Calculated properties

Q: What does r2SCAN meta-GGA give for Ti3ScK4Te8 in R-3m, No. 166?
A: The volume is 31.2 Å^3/atom.

Task: estimate the r2SCAN meta-GGA result for Ir2FeGa in P4/mcc.
Answer: volume 13.6 Å^3/atom

Experiment gives TeO3 (R-3c) a volume of 11.27 Å³/atom (diffraction).
Q: What does r2SCAN meta-GGA give for TeO3 in Pm-3m, No. 221 (NSP calculation)?
A: The volume is 13.3 Å^3/atom.

Q: What does r2SCAN meta-GGA give for PtHf4Si5 in C2/m, No. 12?
A: The volume is 16.3 Å^3/atom.

Task: estimate the HSEsol result for NiZn2O3 in P-3m1, No. 164.
Answer: volume 9.2 Å^3/atom

Task: estimate the r2SCAN meta-GGA result for Rh3Fe2Nb in C2/m, No. 12.
Answer: volume 14.0 Å^3/atom

Task: estimate the r²SCAN+U result for Mo2LiO4 in Imma, No. 74.
Answer: volume 11.9 Å^3/atom

Task: estimate the r2SCAN meta-GGA result for SnGa4Rh8Mn2Zr3 in P3m1, No. 156.
Answer: volume 15.4 Å^3/atom